Calculated properties

cubic Al<sub>5</sub>Sc<sub>3</sub>O<sub>12</sub> (space group No. 230) by r2SCAN, at 300 K with vibrations => volume at 300 K with vibrations by r2SCAN 10.06 Å³ per atom
trigonal RbScS<sub>2</sub>O<sub>8</sub> (space group No. 164) by r2SCAN+rVV10 => formation energy -2.24 eV per atom
inverse Heusler Co2FeAl (space group F-43m) by r2SCAN => largest atomic moment 2.56 μB, magnetisation 1.45 T, size of the spin polarisation at Fermi level 54 %, lead of parallel spins over the best other order 93 meV per magnetic atom; vs measured: Co2FeAl (Fm-3m): saturation magnetisation 1.23 T (bulk); CoFe0.5Al0.5 (Pm-3m): ordered moment 2.68 μB (film, 10 nm, for Fe, 300 K, XMCD sum rules)
LuPrO<sub>3</sub> perovskite by r2SCAN+rVV10 => volume 14.4 Å³ per atom